Benchmark for C4H18Cl4MnN8O4 (P21/c)

Volume. Calculations give 10.16 Å³/atom with r2SCAN+rVV10. Experiment gives 10.54 Å³/atom (293 K, diffraction).